Formula	Symmetry	System	experiment	Method	Result
ordered Al0.5In0.5GaO3	Cm, no. 8	-	-	SCAN+rVV10	volume 10.9 Å³/atom
Zr2As2O	C2/m	-	-	LDA	density of states within about 0.2 eV of the Fermi level 0.193 states/eV per atom
MgCdVO4	Cm, no. 8	-	-	LDA	net moment 0.14 μB/atom
Cs2ScAlTe4	C2, no. 5	-	-	r²SCAN+D3(BJ)-ATM	static permittivity 7.5
TlTeH	P-1, no. 2	-	-	rVV10	volume 29.8 Å³/atom
wurtzite BeO	-	-2.25% uniaxial strain along [0001]	unstrained BeO (P63mc): volume = 6.90 Å³/atom (diffraction)	Tersoff (force field)	volume 7.3 Å³/atom
Ti2VPd	P42/mmc, no. 131	-	-	r²SCAN	density of states within about 0.2 eV of the Fermi level 0.958 states/eV per atom
Ba2Ni	R-3m	-	-	GGA-PBEsol	density of states within about 0.4 eV of the Fermi level 0.630 states/eV per atom; highest zone-centre vibration of the computed cell 117.8 cm⁻¹